Crystal; Space group; System; Theory; Remark; Result; measured
tetragonal LaOF; -; -; r2SCAN meta-GGA; -; volume per atom 15.9 A^3/atom; volume = 16.32 Å³/atom (diffraction)
OsRuAs4; P2/m; -0.75% [001] uniaxial strain; HSE06 hybrid DFT; doubtful: the step to a band edge, which was taken from another method's bands, may not hold here; calculated band gap Eg 1.17 eV; -
InAl2N3; Cmc2_1; -1% (001) biaxial strain; DFT (PBE); -; "directionally averaged hole effective mass (harmonic mean) 0.622 m_e; total energy per atom referenced to zero strain 2.972 meV atom⁻¹; average in-plane stress (tensile positive) -3.835 GPa"; -
BaPdNiAs2; I-4m2; +0.5% (110) biaxial strain; DFT (PBEsol); -; volume per atom 20.6 A^3/atom; -